Formula & Space group & System & Theory & Atomic volume [Å^3/atom] & lab value \\
\hline
SiO2 & P6422 & -0.8% biaxial strain in the (0001) plane & r²SCAN+rVV10 & 13.5 & unstrained SiO2 (P6222): volume 13.23 Å³/atom (diffraction) \\